Mo2V2Ge3Si5 (Amm2) / AM05 / volume 13 Å³/atom
HZO (P-4m2) / GGA-PBE / volume 11 Å³/atom
GeSi3 (P3m1), under 8 GPa / GGA-PBEsol / volume 19 Å³/atom
Cd2SSe (P-4m2) / GGA-PBE / volume 28 Å³/atom
NbZrCN (P4/mmm), biaxial ε∥ = +0.5%, (001) plane / GGA-PBEsol / volume 12 Å³/atom
Ti2TaBa3O9 (P4/mmm) / MACE-MPA-0 (machine-learned potential) / volume 14 Å³/atom
tetragonal perovskite barium titanate, under 4 GPa / GGA-PBE / volume 13 Å³/atom [experiment: BaTiO3 (P4mm) at ambient pressure: volume 12.86 Å³/atom (diffraction)]
wolframite-type scandium tantalate (P2/c), biaxial ε∥ = -3%, (001) plane / GGA-PBEsol / volume 11 Å³/atom
Ga4SbAs3 (R3m) / CHGNet 0.3.0 (machine-learned potential) / volume 25 Å³/atom
Al2In4As5Sb (Cm), biaxial ε∥ = -1%, (100) plane / PET-OMAD-S (machine-learned potential) / volume 27 Å³/atom
CoGeSb (Pbca) / GGA-PBE / volume 18 Å³/atom
NiPt (P-6m2) / PET-OMat-S (machine-learned potential) / volume 14 Å³/atom
Ti4HfN5 (I4/m), uniaxial strain ∥ [001]: +3% / GFN1-xTB (tight binding) / volume 9 Å³/atom
GaIn3Se2S2 (P3m1), biaxial ε∥ = +3%, (0001) plane / DFT-LDA / volume 26 Å³/atom
Al5GaN6 (P31m), biaxial ε∥ = -1%, (11-20) plane / SevenNet-l3i5 (machine-learned potential) / volume 11 Å³/atom
SnTiBa2O6 (Pmm2), biaxial ε∥ = -1.5%, (001) plane / MACE-MPA-0 (machine-learned potential) / volume 14 Å³/atom
Ag2Cl3 (R-3c) / SevenNet-0 (machine-learned potential) / volume 24 Å³/atom
TiZrSi2 (Pmn2_1), biaxial ε∥ = -0.8%, (001) plane / MACE-MPA-0 (machine-learned potential) / volume 16 Å³/atom
Nb4C3N (P-6m2) / r²SCAN / volume 11 Å³/atom
Ge3TiO8 (P2/m) / GGA-PBEsol / volume 10 Å³/atom
monoclinic aluminum niobate, uniaxial strain ∥ [100]: -0.5% / GGA-PBE / volume 12 Å³/atom
AuSbSSe (Amm2) / GGA-PBEsol / volume 21 Å³/atom
tetragonal hafnium oxide, under 10 GPa / MACE-MPA-0+D3(BJ) (machine-learned potential) / volume 10 Å³/atom [experiment: HfO2 (P21/c) at ambient pressure: volume 11.53 Å³/atom (diffraction)]
Cs3Cl2Br (P-6m2) / PBE+D3(BJ) / volume 44 Å³/atom
MoTaS3Se (P3m1) / PBE+D3(BJ) / volume 19 Å³/atom
Pd2PtFe9 (P4/mmm) / EAM (force field) / volume 12 Å³/atom
Mo3WS7Se (P3m1), biaxial ε∥ = -1%, (0001) plane / GFN1-xTB (tight binding) (remark: doubtful: it relaxed to a cell whose proportions differ from the given one's by over 8%) / volume 17 Å³/atom
Al4Se3S (P3m1) / optB88-vdW / volume 25 Å³/atom
In2SeS (P-6m2), biaxial ε∥ = +2%, (0001) plane / SevenNet-l3i5+D3(BJ) (machine-learned potential) / volume 29 Å³/atom
VPd4Si (Pmmn) / GGA-PBE (remark: not the ground state) / volume 15 Å³/atom
MgAu4Ge (P-6m2) / GGA-PBE / volume 18 Å³/atom
aluminum arsenide / GGA-PBEsol / volume 23 Å³/atom [experiment: volume 22.67 Å³/atom (diffraction)]